Calculated properties

compound & space group & theory & remark & volume per atom [Å³ per atom] & lab value \\
\hline
Mn7CrCo & Fmm2 & MEAM (force field) & - & 12.2 & - \\
Ca$_3$Bi$_2$Sb & #193 & r2SCAN meta-GGA & - & 34.1 & - \\
GaMoTa$_{2}$Zn & Pmc2$_{1}$, orthorhombic & r2SCAN meta-GGA & - & 15.8 & - \\
Hf$_2$Ti$_2$SnS$_{10}$ & #12 & PET-MAD-S 1.6+D3(BJ) (machine-learned potential) & - & 21.2 & - \\
Mg2Ge2PSb2As & C2 & r2SCAN meta-GGA & - & 27.0 & - \\
BaSrLa$_2$Co$_4$O$_{10}$ & #139 & r2SCAN meta-GGA & doubtful: the cells may be in different spin or electronic states, so their differences needn't come from the stated change & 13.1 & - \\
PdGaAl & #107 & SevenNet-l3i5 (machine-learned potential) & - & 15.5 & - \\
InScN$_2$ & #26 & PET-OMat-S (machine-learned potential) & - & 15.3 & - \\
ScTeS2 & P21/m & r²SCAN+D3(BJ) & - & 21.0 & - \\
ZrTaIr$_2$ & #123 & r²SCAN+SOC & - & 16.8 & - \\
TiAuIn$_2$ & #123 & DFT (PBEsol) & - & 18.7 & - \\
Ir$_3$RhAl$_4$ & #139 & PET-OMAD-S (machine-learned potential) & - & 13.3 & - \\
Mg$_4$Pd$_2$GaAl & #187 & DFT (PBEsol) & - & 17.8 & - \\
Co5Pd3 & P3m1 & MACE-MPA-0 (machine-learned potential) & - & 12.8 & - \\
NiAgCu2Al6 & P3m1 & r²SCAN+rVV10 & - & 14.9 & - \\
BaCaLaNbO$_6$ & #8 & r2SCAN meta-GGA & - & 15.2 & - \\
nitinol (TiNi) & #71 & DFT (PBEsol) & - & 13.4 & TiNi (P21/m): volume 13.73 Å³/atom (diffraction) \\
CSi$_3$ & #67 & DFT (PBEsol) & - & 16.2 & - \\
RbMg$_3$CdP$_3$ & #25 & DFT-LDA & - & 22.9 & - \\
Sc$_3$NiAl$_3$Si$_2$ & #189 & r2SCAN meta-GGA & - & 16.4 & - \\
TaMo$_3$Rh$_2$Co$_2$ & #42 & r2SCAN meta-GGA & - & 13.9 & - \\
Sn$_2$TeSeO$_{10}$ & #5 & r2SCAN meta-GGA & - & 15.1 & - \\
MnAlB & #12 & r2SCAN meta-GGA & - & 10.3 & - \\
HfTa$_2$Si$_2$ & #127 & PET-MAD-S 1.6 (machine-learned potential) & - & 16.2 & - \\